Calculated properties

## yttrium hafnium platinum silicide (YHfPt₄Si₂) [P6̄m2]
r2SCAN meta-GGA results
average DOS within approximately ±0.2 eV of the Fermi level: 0.177 states/eV per atom

## niobium telluride (Nb₃Te₂) [I4/mmm]
rev-vdW-DF2 results
average DOS within approximately ±0.2 eV of the Fermi level: 0.489 states/eV per atom

## TaNbWCu₃ intermetallic [Pm]
HSE06 hybrid DFT results
average DOS within approximately ±0.2 eV of the Fermi level: 0.599 states/eV per atom

## Mg2Ni4AsP3 [Amm2], +5.4% shear strain between [100] and [001]
HSE06 hybrid DFT results
average DOS within approximately ±0.2 eV of the Fermi level: 0.293 states/eV per atom
strain energy Es: 3.221 meV atom⁻¹
shear stress: 1.457 GPa

## SrPd2Sb [R-3m]
r2SCAN meta-GGA results
average DOS within approximately ±0.2 eV of the Fermi level: 0.428 states/eV per atom
mean Fermi speed: 6.126 10⁵ m/s
free-carrier plasma energy averaged over all directions: 4.834 eV
bare in-plane plasma frequency ωp,ab: 5.842 eV
c-axis Drude plasma frequency: 1.354 eV
ρ × λ (directional average): 16.71 10⁻¹⁶ Ω m²

## zirconium gallium antimonide (Zr₂GaSb₃) [P4̄m2]
DFT (PBEsol) results
average DOS within approximately ±0.2 eV of the Fermi level: 0.361 states/eV per atom

## Cr₂Sr₂OSe₂F₂ [I4/mmm], under 12 GPa pressure
DFT (PBEsol) results
average DOS within approximately ±0.2 eV of the Fermi level: 0.478 states/eV per atom
spin polarization near EF: 7.89 %
highest spin moment of any atom: 1.367 μ_B

## Pt₂Cu₃ intermetallic [R3̄m], biaxially strained by +2.4% in the (0001) plane, cell otherwise fixed
HSE06 hybrid DFT results
average DOS within approximately ±0.2 eV of the Fermi level: 0.298 states/eV per atom
strain energy Es: 21.34 meV atom⁻¹
mean in-plane stress (negative in compression): 9.741 GPa

## PtAl₃ intermetallic [Pm3̄m]
TPSS results
average DOS within approximately ±0.2 eV of the Fermi level: 0.439 states/eV per atom
mean Fermi speed: 6.838 10⁵ m/s

## SrMgCu₂ intermetallic [R3m]
r2SCAN+D3(BJ) results
average DOS within approximately ±0.2 eV of the Fermi level: 0.480 states/eV per atom
mean Fermi speed: 6.098 10⁵ m/s

## CuZn₂Ga intermetallic [P6₃/mmc], cell parameters taken from RhZn₂Ga
SOGGA results
average DOS within approximately ±0.2 eV of the Fermi level: 0.292 states/eV per atom

## V₆WSn intermetallic [Pm3̄]
DFT (PBEsol) results
average DOS within approximately ±0.2 eV of the Fermi level: 0.838 states/eV per atom
Voigt–Reuss–Hill shear modulus: 84.86 GPa
Hill-averaged Young's modulus: 222.7 GPa
C11: 327.1 GPa
C12: 132.9 GPa
C44: 77.57 GPa

## ScNbSn intermetallic [P4/nmm], cell parameters taken from ScNbGe
HSE06 hybrid DFT results
average DOS within approximately ±0.2 eV of the Fermi level: 0.702 states/eV per atom

## Y₂AsTe [R3m]
r2SCAN+SOC results
average DOS within approximately ±0.2 eV of the Fermi level: 0.501 states/eV per atom
mean Fermi speed: 3.900 10⁵ m/s

## gadolinium gallium carbide (Gd₃GaC) [Pm3̄m]
DFT (PBEsol) results
average DOS within approximately ±0.2 eV of the Fermi level: 0.523 states/eV per atom
spin polarization near EF: -16.75 %
highest spin moment of any atom: 6.915 μ_B

## Hf₂Al intermetallic [P6₃/mmc]
HSE06 hybrid DFT results
average DOS within approximately ±0.2 eV of the Fermi level: 0.617 states/eV per atom
Voigt–Reuss–Hill shear modulus: 67.59 GPa
Hill-averaged Young's modulus: 170.2 GPa
C11: 208.9 GPa
C12: 106.3 GPa
C13: 51.10 GPa

## HfTaIr₂ intermetallic [Pm]
SG4 results
average DOS within approximately ±0.2 eV of the Fermi level: 0.579 states/eV per atom
mean Fermi speed: 3.997 10⁵ m/s

## lutetium nickel borocarbide (LuNi₂B₂C) [I4/mmm], under uniaxial strain of +1.5% in the [001] direction
DFT (PBEsol) results
average DOS within approximately ±0.2 eV of the Fermi level: 0.508 states/eV per atom
free-carrier plasma energy averaged over all directions: 4.675 eV
bare in-plane plasma frequency ωp,ab: 4.681 eV
c-axis Drude plasma frequency: 4.662 eV
ρ × λ (directional average): 9.670 10⁻¹⁶ Ω m²
product of resistivity and electron mean free path in the ab plane: 9.811 10⁻¹⁶ Ω m²
measured: LuNi2B2C (I4/mmm): plasma energy 3.3 eV (in the basal plane, at room temperature, by infrared reflectance, on a single crystal); unstrained LuNi2B2C (I4/mmm): plasma energy 4 eV (quoted from Bommeli et al. 1997), plasma energy 4 eV (single crystal)

## SrPtGa2 [R-3m]
rVV10 results
average DOS within approximately ±0.2 eV of the Fermi level: 0.791 states/eV per atom
mean Fermi speed: 4.369 10⁵ m/s

## Ca₂PtAu intermetallic [Amm2]
MVS results
average DOS within approximately ±0.2 eV of the Fermi level: 0.352 states/eV per atom
mean Fermi speed: 6.423 10⁵ m/s

## VTa₂Si₂Ge [Cmmm]
vdW-DF-cx results
average DOS within approximately ±0.2 eV of the Fermi level: 0.529 states/eV per atom

## Ti₃S₂Se₄ [P3̄m1]
TM results
average DOS within approximately ±0.2 eV of the Fermi level: 0.240 states/eV per atom

## W₂Cu intermetallic [Fmmm]
r2SCAN meta-GGA results
average DOS within approximately ±0.2 eV of the Fermi level: 0.591 states/eV per atom
mean Fermi speed: 5.596 10⁵ m/s
Voigt–Reuss–Hill shear modulus: 86.20 GPa
Hill-averaged Young's modulus: 232.5 GPa
isotropic Poisson ratio (VRH): 0.349
polycrystalline longitudinal sound velocity: 4.773 km s⁻¹

## Ta₃AuZn₂ intermetallic [P4/mmm]
HSE06 hybrid DFT results
average DOS within approximately ±0.2 eV of the Fermi level: 0.367 states/eV per atom
Voigt–Reuss–Hill shear modulus: 81.55 GPa
Hill-averaged Young's modulus: 211.6 GPa
C11: 308.7 GPa
C12: 79.87 GPa
C13: 136.8 GPa

## Ti₃Co intermetallic [P6₃/mmc]
DFT-LDA results
average DOS within approximately ±0.2 eV of the Fermi level: 1.611 states/eV per atom

## VIr3 [Pm-3m]
r2SCAN+rVV10 results
average DOS within approximately ±0.2 eV of the Fermi level: 0.485 states/eV per atom
mean Fermi speed: 5.173 10⁵ m/s

## WPt₅ intermetallic [P6̄2m]
DFT-LDA results
average DOS within approximately ±0.2 eV of the Fermi level: 1.055 states/eV per atom

## Co₂RuAl₃ intermetallic [P4/mmm]
r2SCAN+rVV10 results
average DOS within approximately ±0.2 eV of the Fermi level: 0.353 states/eV per atom

## MgTiZnPt intermetallic [F4̄3m]
OFR2 results
average DOS within approximately ±0.2 eV of the Fermi level: 0.486 states/eV per atom
mean Fermi speed: 3.027 10⁵ m/s

## yttrium cobalt silicide (YCo₂Si₂) [I4/mmm]
r2SCAN meta-GGA results
average DOS within approximately ±0.2 eV of the Fermi level: 0.456 states/eV per atom
free-carrier plasma energy averaged over all directions: 4.072 eV
bare in-plane plasma frequency ωp,ab: 3.432 eV
c-axis Drude plasma frequency: 5.117 eV
ρ × λ (directional average): 14.97 10⁻¹⁶ Ω m²
product of resistivity and electron mean free path in the ab plane: 18.38 10⁻¹⁶ Ω m²

## Sc₂Au₄ZnGa intermetallic [P4/mmm]
r2SCAN+rVV10 results
average DOS within approximately ±0.2 eV of the Fermi level: 0.453 states/eV per atom

## strontium gold antimonide (Sr₂AuSb) [P4/mmm]
DFT-LDA results
average DOS within approximately ±0.2 eV of the Fermi level: 0.307 states/eV per atom
mean Fermi speed: 6.286 10⁵ m/s